DFT results

- ordered Hf$_{0.5}$Zr$_{0.5}$C(110) (space group P4/mmm, no. 123), 7.0 Å thick: DFT (LDA) (remark: doubtful: it includes the strain energy of another functional's geometry) surface formation energy 2.2 J/m²
- Mg$_2$ZnCl$_6$, nanosheet: DFT (LDA) electron affinity (EA) 3.2 eV
- 4H-tin disulfide, nanosheet, 2 monolayers: HSE06@PBE computed VBM–CBM gap 2.2 eV; vs measured: bulk SnS2 (4-layer polytype, P63mc): band gap 2.22 eV (optical absorption)
- SnGe3Si8 (space group P3m1): DFT-PBE computed E$_{LUMO}$ − E$_{HOMO}$ 0.173 eV
- InGaSeTe (space group R3m, no. 160), nanosheet, number of layers: 1: PBE+D3(BJ) (remark: doubtful) electron affinity (EA) 4.2 eV
- ScTaS$_6$ (space group Pm, no. 6), nanosheet, number of layers: 1: r²SCAN+D3(BJ) (remark: doubtful) work function φ 4.4 eV
- MgP$_2$TiS$_6$ (space group C2, no. 5), nanosheet, number of layers: 1: PBE+rVV10L (remark: not the ground state; doubtful: it includes the strain energy of another functional's geometry) cleavage energy 0.2 J/m²
- ordered PbS$_{0.5}$Se$_{0.5}$ (space group R$\bar{3}$m, no. 166): DFT (LDA) (remark: doubtful: the gap is so narrow that the bands may be crossed or inverted) computed VBM–CBM gap 0.1 eV; vs measured: PbS0.5Se0.5 (alloy, Fm-3m): band gap 0.33 eV (300 K)